DFT results

formula & space group & system & method & remark & result & measured \\
\hline
InSb$_3$S$_2$Te$_4$ & Pm & -1% biaxial strain in the (001) plane & HSE06+D3 & - & lattice constant a 7.126 Å; lattice constant b 4.081 Å; lattice constant c 10.57 Å; density 5.831 g/cm³; mean distance to the nearest neighbour 2.731 Å; shortest distance from In to its first shell of neighbours 2.524 Å & - \\
Ru$_2$CoNiSi$_4$ & Cmmm & +1% biaxial strain in the (010) plane & DFT-r2SCAN & - & lattice constant a 5.786 Å; lattice constant b 7.976 Å; lattice constant c 4.082 Å; density 7.618 g/cm³; mean distance to the nearest neighbour 2.453 Å; shortest distance from Ni to its first shell of neighbours 2.464 Å & - \\
ZrTi$_5$AlAs$_2$ & Amm2 & - & DFT-r2SCAN & - & lattice constant a 3.663 Å; lattice constant b 12.02 Å; lattice constant c 7.014 Å; density 5.458 g/cm³; mean distance to the nearest neighbour 2.625 Å & - \\
CaIn$_2$Sb & P4/mmm & at 3 GPa & DFT-r2SCAN & doubtful: the k-mesh, or the interpolation on it, may be too coarse & lattice constant a 4.482 Å; lattice constant c 5.036 Å; mean distance to the nearest neighbour 3.169 Å; shortest distance from In to its first shell of neighbours 3.169 Å; longest distance from In to its first shell of neighbours 3.371 Å & - \\
Zr3NiO & Cmcm & -1% biaxial strain in the (001) plane & DFT-r2SCAN & - & lattice constant a 3.302 Å; lattice constant b 10.84 Å; lattice constant c 8.853 Å; density 7.305 g/cm³; mean distance to the nearest neighbour 2.355 Å; shortest distance from Zr to its first shell of neighbours 2.270 Å & - \\
IrMoO$_5$ & Amm2 & at 6 GPa & DFT-r2SCAN & - & lattice constant a 3.736 Å; lattice constant b 3.885 Å; lattice constant c 12.26 Å; density 6.870 g/cm³; mean distance to the nearest neighbour 1.870 Å; shortest distance from O to its first shell of neighbours 1.760 Å & - \\
Zr6RuRh & I4/mmm & - & DFT-r2SCAN & - & lattice constant a 4.660 Å; lattice constant c 14.85 Å; density 7.735 g/cm³; mean distance to the nearest neighbour 2.908 Å; shortest distance from Zr to its first shell of neighbours 2.835 Å; longest distance from Zr to its first shell of neighbours 3.726 Å & - \\
CdTiO3 & Pnma & - & DFT-r2SCAN & - & lattice constant a 5.439 Å; lattice constant b 7.641 Å; lattice constant c 5.322 Å; density 6.255 g/cm³; mean distance to the nearest neighbour 2.028 Å; shortest distance from Ti to its first shell of neighbours 1.967 Å & a = 5.421, b = 7.618, c = 5.305 Å (X-ray diffraction, on the paper's own axes), density 6.32 g/cm³ (perovskite) \\
TiSn$_2$S$_6$ & R$\bar{3}$ & - & r2SCAN+D3(BJ) & - & lattice constant a 6.240 Å; lattice constant c 17.59 Å; density 4.011 g/cm³; mean distance to the nearest neighbour 2.487 Å & - \\
B2 AgSc & Pm$\bar{3}$m & - & DFT-PBEsol & - & lattice constant a 3.383 Å; density 6.556 g/cm³; mean distance to the nearest neighbour 2.930 Å; shortest distance from Ag to its first shell of neighbours 2.930 Å; longest distance from Ag to its first shell of neighbours 2.930 Å & a = 3.412 Å (experimental lattice constant quoted from earlier work) \\
wurtzite zinc polonide & - & +1% biaxial strain in the (0001) plane & DFT-r2SCAN & - & lattice constant a 4.507 Å; lattice constant c 7.308 Å; density 7.088 g/cm³; mean distance to the nearest neighbour 2.748 Å; shortest distance from Zn to its first shell of neighbours 2.748 Å; longest distance from Zn to its first shell of neighbours 2.755 Å & unstrained ZnPo (sphalerite, F-43m): density 7.2 g/cm³ \\
strontium bromide (SrBr$_2$) & R$\bar{3}$m & - & r2SCAN+rVV10 & - & lattice constant a 4.589 Å; lattice constant c 35.82 Å; density 3.774 g/cm³; mean distance to the nearest neighbour 3.058 Å & SrBr2 (P4/n): density 4.22 g/cm³ (288 to 298 K) \\
BiAs$_3$Se$_6$ & P2$_1$/m & +0.75% biaxial strain in the (001) plane & DFT-HSE06 & - & lattice constant a 11.82 Å; lattice constant b 3.859 Å; lattice constant c 12.49 Å; density 5.595 g/cm³; mean distance to the nearest neighbour 2.518 Å; shortest distance from Bi to its first shell of neighbours 2.753 Å & - \\
KInP$_2$S$_7$ & C2 & - & DFT-r2SCAN & - & lattice constant a 8.807 Å; lattice constant b 10.09 Å; lattice constant c 6.460 Å; density 2.584 g/cm³; mean distance to the nearest neighbour 2.208 Å; β of the conventional cell 99.49 ° & a = 8.751, b = 9.969, c = 6.315 Å (X-ray diffraction on a twinned crystal, on the paper's own axes); KInP2S7 (phase not stated): density 2.686 g/cm³ (single crystal, calculated from X-ray cell) \\
N-niobium(V) oxide & C2/m & - & DFT-PBEsol & - & lattice constant a 28.67 Å; lattice constant b 3.798 Å; lattice constant c 17.65 Å; density 4.490 g/cm³; mean distance to the nearest neighbour 1.860 Å; β of the conventional cell 125.1 ° & Nb2O5 (phase not stated): density 4.47 g/cm³ (theoretical (fully dense)) \\
Ga6P3AsSb2 & P3m1 & - & DFT-r2SCAN & - & lattice constant a 4.044 Å; lattice constant c 19.85 Å; density 4.900 g/cm³; mean distance to the nearest neighbour 2.423 Å & - \\